First-principles data

cubic Hf<sub>3</sub>Au (No. 223)
functional: r2SCAN
modulus of rigidity (G): 66.5 GPa
elastic modulus: 172 GPa
Poisson coefficient: 0.29
mass per unit volume: 15.1 g/cm^3
incompressibility K: 136 GPa
elastic anisotropy index Aᵁ: 0.39

ScHfIn2 (P4/mmm)
functional: r2SCAN
modulus of rigidity (G): 53.5 GPa
elastic modulus: 133 GPa
Poisson coefficient: 0.25
mass per unit volume: 8.65 g/cm^3
incompressibility K: 87.9 GPa
elastic anisotropy index Aᵁ: 0.34

CsCl-type MgAu
functional: r2SCAN
modulus of rigidity (G): 33.5 GPa
elastic modulus: 89.7 GPa
Poisson coefficient: 0.34
mass per unit volume: 10.5 g/cm^3
incompressibility K: 92.5 GPa
elastic anisotropy index Aᵁ: 2.5

orthorhombic ZnMnSnS<sub>4</sub> (No. 74)
functional: r2SCAN
modulus of rigidity (G): 33.5 GPa
elastic modulus: 87.4 GPa
Poisson coefficient: 0.30
mass per unit volume: 4.25 g/cm^3
incompressibility K: 74.1 GPa
elastic anisotropy index Aᵁ: 0.75

rhombohedral Sc<sub>3</sub>MgAu<sub>4</sub> (No. 166)
functional: r2SCAN
modulus of rigidity (G): 40.9 GPa
elastic modulus: 109 GPa
Poisson coefficient: 0.33
mass per unit volume: 10.4 g/cm^3
incompressibility K: 106 GPa
elastic anisotropy index Aᵁ: 0.32

monoclinic BaGa<sub>2</sub>Si<sub>2</sub>O<sub>8</sub> (No. 15)
functional: r2SCAN
modulus of rigidity (G): 32.8 GPa
elastic modulus: 87.0 GPa
Poisson coefficient: 0.33
mass per unit volume: 3.99 g/cm^3
incompressibility K: 82.9 GPa
elastic anisotropy index Aᵁ: 0.72

monoclinic NH<sub>4</sub>PO<sub>2</sub>N<sub>2</sub>H<sub>4</sub> (No. 14)
functional: r2SCAN+rVV10
modulus of rigidity (G): 8.8 GPa
elastic modulus: 23.7 GPa
Poisson coefficient: 0.35
mass per unit volume: 1.60 g/cm^3
incompressibility K: 23.6 GPa
elastic anisotropy index Aᵁ: 1.5

tetragonal RuBi<sub>4</sub>I<sub>2</sub> (No. 87)
functional: r2SCAN+rVV10
modulus of rigidity (G): 8.7 GPa
elastic modulus: 22.5 GPa
Poisson coefficient: 0.30
mass per unit volume: 8.25 g/cm^3
incompressibility K: 17.4 GPa
elastic anisotropy index Aᵁ: 7.3

triclinic C<sub>14</sub>H<sub>6</sub>Ag<sub>2</sub>N<sub>2</sub>NiO<sub>10</sub> (No. 2)
functional: r2SCAN+rVV10
modulus of rigidity (G): 12.0 GPa
elastic modulus: 31.8 GPa
Poisson coefficient: 0.32
mass per unit volume: 2.90 g/cm^3
incompressibility K: 26.9 GPa
elastic anisotropy index Aᵁ: 3.1

PtGe2 (P21/c)
functional: r2SCAN
modulus of rigidity (G): 35.8 GPa
elastic modulus: 98.0 GPa
Poisson coefficient: 0.37
mass per unit volume: 10.3 g/cm^3
incompressibility K: 120 GPa
elastic anisotropy index Aᵁ: 1.3

rhombohedral Ca<sub>3</sub>Ta<sub>4</sub>O<sub>12</sub>F<sub>2</sub> (No. 166)
functional: r2SCAN
modulus of rigidity (G): 97.5 GPa
elastic modulus: 239 GPa
Poisson coefficient: 0.22
mass per unit volume: 6.30 g/cm^3
incompressibility K: 144 GPa
elastic anisotropy index Aᵁ: 0.07

hexagonal La<sub>5</sub>Sn<sub>3</sub>As (No. 193)
functional: r2SCAN
modulus of rigidity (G): 28.8 GPa
elastic modulus: 73.0 GPa
Poisson coefficient: 0.27
mass per unit volume: 6.33 g/cm^3
incompressibility K: 50.4 GPa
elastic anisotropy index Aᵁ: 0.56

Ag9AlS6 (P1)
functional: r2SCAN
modulus of rigidity (G): 11.9 GPa
elastic modulus: 33.6 GPa
Poisson coefficient: 0.41
mass per unit volume: 6.28 g/cm^3
incompressibility K: 63.0 GPa
elastic anisotropy index Aᵁ: 0.74

Mn2RuAl (F-43m)
functional: r2SCAN
modulus of rigidity (G): 78.8 GPa
elastic modulus: 201 GPa
Poisson coefficient: 0.27
mass per unit volume: 7.12 g/cm^3
incompressibility K: 147 GPa
elastic anisotropy index Aᵁ: 2.6

trigonal V<sub>4</sub>Zn<sub>2</sub>CN (No. 164)
functional: r2SCAN
modulus of rigidity (G): 118 GPa
elastic modulus: 288 GPa
Poisson coefficient: 0.22
mass per unit volume: 6.40 g/cm^3
incompressibility K: 170 GPa
elastic anisotropy index Aᵁ: 0.07

monoclinic Mg<sub>4</sub>Zn<sub>3</sub>Sb<sub>2</sub>O<sub>12</sub> (No. 15)
functional: r2SCAN
modulus of rigidity (G): 73.2 GPa
elastic modulus: 188 GPa
Poisson coefficient: 0.28
mass per unit volume: 5.16 g/cm^3
incompressibility K: 145 GPa
elastic anisotropy index Aᵁ: 0.54

tetragonal La<sub>2</sub>IrZn<sub>7</sub> (No. 115)
functional: r2SCAN
modulus of rigidity (G): 19.6 GPa
elastic modulus: 54.6 GPa
Poisson coefficient: 0.39
mass per unit volume: 8.07 g/cm^3
incompressibility K: 82.6 GPa
elastic anisotropy index Aᵁ: 0.23

orthorhombic MgPd<sub>2</sub>PtO<sub>6</sub> (No. 65)
functional: r2SCAN
modulus of rigidity (G): 72.2 GPa
elastic modulus: 193 GPa
Poisson coefficient: 0.34
mass per unit volume: 7.93 g/cm^3
incompressibility K: 195 GPa
elastic anisotropy index Aᵁ: 1.3

tetragonal BaZnAl<sub>3</sub> (No. 107)
functional: r2SCAN
modulus of rigidity (G): 38.9 GPa
elastic modulus: 94.5 GPa
Poisson coefficient: 0.21
mass per unit volume: 4.15 g/cm^3
incompressibility K: 55.1 GPa
elastic anisotropy index Aᵁ: 0.72

C4H14O8P2Zn (C2/c)
functional: r2SCAN+rVV10
modulus of rigidity (G): 10.0 GPa
elastic modulus: 25.9 GPa
Poisson coefficient: 0.29
mass per unit volume: 1.94 g/cm^3
incompressibility K: 16.1 GPa
elastic anisotropy index Aᵁ: 5.1

cubic Au<sub>2</sub>S (No. 224)
functional: r2SCAN
modulus of rigidity (G): 4.7 GPa
elastic modulus: 13.9 GPa
Poisson coefficient: 0.47
mass per unit volume: 9.62 g/cm^3
incompressibility K: 78.1 GPa
elastic anisotropy index Aᵁ: 0.37
experiment: density 11 g/cm³ (cubic, 298 K), bulk modulus 16.4 GPa (cubic cuprite-type, powder, 300 K, diamond-anvil cell synchrotron XRD)

tetragonal Ca<sub>4</sub>ScZn<sub>5</sub> (No. 123)
functional: r2SCAN
modulus of rigidity (G): 28.1 GPa
elastic modulus: 69.2 GPa
Poisson coefficient: 0.23
mass per unit volume: 3.84 g/cm^3
incompressibility K: 42.7 GPa
elastic anisotropy index Aᵁ: 0.89

rhombohedral Zr<sub>2</sub>FeNi<sub>3</sub> (No. 166)
functional: r2SCAN
modulus of rigidity (G): 77.3 GPa
elastic modulus: 199 GPa
Poisson coefficient: 0.29
mass per unit volume: 8.08 g/cm^3
incompressibility K: 158 GPa
elastic anisotropy index Aᵁ: 0.19

Co3Ir (I4/mmm)
functional: r2SCAN
modulus of rigidity (G): 108 GPa
elastic modulus: 280 GPa
Poisson coefficient: 0.30
mass per unit volume: 12.8 g/cm^3
incompressibility K: 231 GPa
elastic anisotropy index Aᵁ: 0.95

tetragonal Nb<sub>4</sub>Ni<sub>5</sub>Sn<sub>5</sub> (No. 82)
functional: r2SCAN
modulus of rigidity (G): 71.3 GPa
elastic modulus: 182 GPa
Poisson coefficient: 0.28
mass per unit volume: 8.02 g/cm^3
incompressibility K: 138 GPa
elastic anisotropy index Aᵁ: 0.01

triclinic Dy<sub>2</sub>Te<sub>4</sub>SO<sub>14</sub> (No. 2)
functional: r2SCAN
modulus of rigidity (G): 28.4 GPa
elastic modulus: 72.6 GPa
Poisson coefficient: 0.28
mass per unit volume: 5.99 g/cm^3
incompressibility K: 51.2 GPa
elastic anisotropy index Aᵁ: 1.3

Hf2MnAg (P4/mmm)
functional: r2SCAN
modulus of rigidity (G): 49.0 GPa
elastic modulus: 132 GPa
Poisson coefficient: 0.34
mass per unit volume: 12.2 g/cm^3
incompressibility K: 137 GPa
elastic anisotropy index Aᵁ: 1.0

triclinic CaCO<sub>3</sub> (No. 2)
functional: r2SCAN
modulus of rigidity (G): 29.5 GPa
elastic modulus: 76.7 GPa
Poisson coefficient: 0.30
mass per unit volume: 2.77 g/cm^3
incompressibility K: 55.1 GPa
elastic anisotropy index Aᵁ: 4.0
experiment: CaCO3 (calcite, R-3c): shear modulus 30.6 GPa (isotropic polycrystalline average), Young's modulus 84 GPa (polycrystal, quasi-isotropic average), Poisson's ratio 0.32, density 2.711 g/cm³ (specific gravity), bulk modulus 74 GPa

rhombohedral Ca<sub>2</sub>Pd<sub>3</sub>Pt (No. 166)
functional: r2SCAN
modulus of rigidity (G): 46.1 GPa
elastic modulus: 122 GPa
Poisson coefficient: 0.32
mass per unit volume: 8.78 g/cm^3
incompressibility K: 115 GPa
elastic anisotropy index Aᵁ: 0.33

orthorhombic Li<sub>3</sub>AlAs<sub>2</sub> (No. 72)
functional: r2SCAN
modulus of rigidity (G): 18.3 GPa
elastic modulus: 47.0 GPa
Poisson coefficient: 0.28
mass per unit volume: 3.07 g/cm^3
incompressibility K: 35.7 GPa
elastic anisotropy index Aᵁ: 2.6
experiment: Li3AlAs2 (orthorhombic, Ibca): density 3.048 g/cm³ (calculated from lattice parameters, X-ray)

SrMgPd2Zn (I-4m2)
functional: r2SCAN
modulus of rigidity (G): 22.9 GPa
elastic modulus: 61.9 GPa
Poisson coefficient: 0.35
mass per unit volume: 6.24 g/cm^3
incompressibility K: 68.4 GPa
elastic anisotropy index Aᵁ: 0.44

triclinic Gd<sub>6</sub>CoCl<sub>10</sub> (No. 2)
functional: r2SCAN+rVV10
modulus of rigidity (G): 12.8 GPa
elastic modulus: 32.5 GPa
Poisson coefficient: 0.26
mass per unit volume: 4.81 g/cm^3
incompressibility K: 21.2 GPa
elastic anisotropy index Aᵁ: 2.9